trigonal Ga3SbN4 (space group P3m1) by PET-MAD-S 1.6 (machine-learned potential) => volume per atom 13.0 A^3/atom
CuBiF4 (space group Cmmm), at 12 GPa by LDA => volume per atom 13.1 A^3/atom
FeCoB2 (space group Pmn21) by PBE => volume per atom 7.9 A^3/atom
CO2 (space group P3121) by PET-OMat-S (machine-learned potential) => volume per atom 7.4 A^3/atom [measured: CO2 (Pa-3): volume = 14.82 Å³/atom (150 K, diffraction)]
hexagonal Ta2NbN3 (space group P-6) by PW91 => volume per atom 11.7 A^3/atom
tetragonal LiCaSb (space group P4/nmm), under biaxial strain of +1% in the (001) plane by PET-OMat-S+D3(BJ) (machine-learned potential) => volume per atom 23.9 A^3/atom
cubic Cr3NiAl2C (space group Fd-3m) by PBE => volume per atom 11.4 A^3/atom
cubic Sr2InPO6 (space group Fm-3m) by PBEsol => volume per atom 11.4 A^3/atom
cubic ZrO2 by rigid-ion Morse (force field) => volume per atom 11.0 A^3/atom [measured: volume = 11.34 Å³/atom (diffraction)]
MgY2O4 (space group I4/mmm), at 8 GPa by r2SCAN => volume per atom 11.4 A^3/atom
rhombohedral Sc2BiAlO6 (space group R3) by r2SCAN => volume per atom 11.9 A^3/atom
orthorhombic YbH2 (space group Pnma), -1% [100] uniaxial strain by MACE-MPA-0 (machine-learned potential) => volume per atom 11.2 A^3/atom [measured: unstrained YbH2 (Pnma): volume = 11.84 Å³/atom (diffraction)]